- InBN₂ (P3m1, #156): rev-vdW-DF2 volume 13 Å³/atom
- SnSiO4 (I41/a): PBE volume 10 Å³/atom
- PdAu (R-3m, #166), (0001) biaxial strain, ε = +0.5%: PET-OMAD-S (machine-learned potential) volume 16 Å³/atom
- ordered Ge₀.₂₅Si₀.₇₅O₂ (C2, #5), (001) biaxial strain, ε = -0.75%: PBEsol volume 15 Å³/atom
- Cs4LiAgV2O8 (Cm), +1.5% uniaxial strain along [100]: MACE-MPA-0 (machine-learned potential) volume 21 Å³/atom
- Ba₂SrTi₃O₉ (Pm, #6), (001) biaxial strain, ε = +1.6%: rigid-ion Morse (force field) (remark: doubtful) volume 13 Å³/atom
- CSi3 (R3m): PBE volume 15 Å³/atom
- ordered Mg₀.₅Zn₀.₅Se (R3m, #160), under 0.5 GPa: PET-OMat-S (machine-learned potential) volume 25 Å³/atom
- ordered In₀.₇₅Ga₀.₂₅Se (I422, #97): PET-MAD-S 1.6 (machine-learned potential) volume 27 Å³/atom
- rock-salt ScN (Fm-3m), -3% biaxial strain in the (001) plane: PET-OMat-S (machine-learned potential) volume 11 Å³/atom; vs observed: unstrained ScN (Fm-3m): volume = 10.94 Å³/atom (diffraction)
- hexagonal CdTe: PBE+D3(BJ) volume 34 Å³/atom; vs observed: CdTe (F-43m): volume = 34.01 Å³/atom (diffraction)
- ordered CuAl₀.₅Ga₀.₅O₂ (P-3m1, #164), (10-10) biaxial strain, ε = -0.8%: PBE volume 11 Å³/atom
- rock-salt InP: PBE+D3(BJ) volume 20 Å³/atom; vs observed: InP (F-43m): volume = 25.03 Å³/atom (diffraction)
- CdGeBi₂ (P-4m2, #115): PBEsol volume 27 Å³/atom
- Cu2CoSnSe4 (Fmm2): MACE-MPA-0 (machine-learned potential) volume 23 Å³/atom; vs observed: Cu2CoSnSe4 (I-42m): volume = 22.72 Å³/atom (diffraction)
- KYHf₂S₆ (Amm2, #38): MACE-MPA-0 (machine-learned potential) volume 25 Å³/atom